First-principles data

According to r²SCAN, Hf2 O9 Pb3 Sn1 [Pm, No. 6] has a theoretical density of 9.768 g/cc, a mean nearest-neighbour distance of 2.103 Å, an a-axis lattice constant of 5.891 Å, a lattice constant b of 4.112 Å, a length of lattice vector c of 9.196 Å and a conventional unit-cell parameter β of 108.7 °.
At the GGA-PBE level, Co1 Ir1 Ni1 Si6 [P3m1, No. 156] shows a density of states within about 0.2 eV of the Fermi energy of 0.239 states/eV per atom.
According to r²SCAN, Fe1 S3 Se1 W1 [P3m1, No. 156] has a density of states within about 0.2 eV of the Fermi energy of 0.413 states/eV per atom, a DOS spin polarization near E<sub>F</sub> of -65.57 % and a maximum local spin moment of 1.792 Bohr magnetons.
At the PET-OMat-S (machine-learned potential) level, H2 Na5 P6 Sb5 [Cm, No. 8] shows a shear modulus (VRH average) of 12.12 GPa, a modulus of elasticity (Hill average) of 30.60 GPa, a Poisson's ratio (Voigt–Reuss–Hill average) of 0.262, a longitudinal wave speed c<sub>L</sub> in a polycrystal of 3.257 km s⁻¹, a S-wave velocity of the polycrystalline material of 1.849 km s⁻¹ and a Debye temperature from elastic constants of 213.0 K.
At the PET-OMAD-S (machine-learned potential) level, As2 Ga1 In3 P2 [P-4m2, No. 115] shows an elastic stiffness coefficient c<sub>44</sub> of 39.16 GPa, a Poisson's ratio (Voigt–Reuss–Hill average) of 0.295, a Vickers hardness H<sub>V</sub> from an empirical formula of 4.433 GPa, a longitudinal wave speed c<sub>L</sub> in a polycrystal of 4.440 km s⁻¹, a S-wave velocity of the polycrystalline material of 2.395 km s⁻¹ and a Debye temperature from elastic constants of 270.8 K.
According to GGA-PBE, O2 Pb1 Se1 Zr1 [P4mm, No. 99] (+2% equibiaxial strain in (100), other strain components zero) has a mean nearest-neighbour distance of 2.323 Å, a shortest Se–neighbor distance in the first coordination shell of 2.631 Å and a longest Se bond length in the first coordination shell of 2.631 Å.
According to GFN1-xTB (tight binding), C6 Si5 Sn1 [Cm, No. 8] (+1.2% (001) biaxial strain) has a hole effective mass (harmonic mean over directions) of 0.886 m0, a strain energy per atom of 3.533 meV/atom and a mean biaxial stress (tension positive) of 4.089 GPa.
According to GGA-PBE, S8 Sn3 Zr1 [R-3m, No. 166] has an E<sub>f</sub> of -0.61 eV atom⁻¹.
At the GGA-PBE level, Ge1 Mo1 Si1 [I4mm, No. 107] (-0.75% axial strain in the [001] direction) shows a density of states within about 0.2 eV of the Fermi energy of 0.109 states/eV per atom, a strain energy per atom of 0.807 meV/atom and a σ (uniaxial, tension positive) of -2.635 GPa.
According to r²SCAN, Al2 C3 Zr5 [R-3m, No. 166] (-1.5% axial strain in the [11-20] direction) has a mean atomic volume of 16.4 Å3/atom.
At the GGA-PBE level, Ga1 O3 Rb3 [C2/m, No. 12] shows a mean atomic volume of 21.1 Å3/atom.
At the PET-MAD-S 1.6 (machine-learned potential) level, 10H-ZnS [P6<sub>3</sub>mc, No. 186] (-1.6% (10-10) biaxial strain) shows a mean atomic volume of 19.2 Å3/atom. Measurements on unstrained ZnS (10-layer polytype, P63mc) find a volume of 19.76 Å³/atom (diffraction).
At the DFT-LDA level, C3 Ge1 Si3 Sn1 [Pm, No. 6] shows a mean atomic volume of 13.5 Å3/atom.
At the GGA-PBE level, Al7 As3 P4 [R3m, No. 160] (29% unlike-species pairs, R3m ordering) shows an E<sub>f</sub> of -0.56 eV atom⁻¹.
At the PET-MAD-S 1.6 (machine-learned potential) level, Ba2 Hf1 Te6 Zr1 [P-3m1, No. 164] shows a mean atomic volume of 34.7 Å3/atom.
At the GGA-PBE level, AlGaZnO4 [R3m] (-1.5% uniaxial strain along [11-20]) shows an a-axis lattice constant of 3.168 Å, a length of lattice vector c of 26.09 Å, a theoretical density of 5.030 g/cc, a mean nearest-neighbour distance of 1.940 Å, a shortest Al–neighbor distance in the first coordination shell of 2.009 Å and a longest Al bond length in the first coordination shell of 2.094 Å.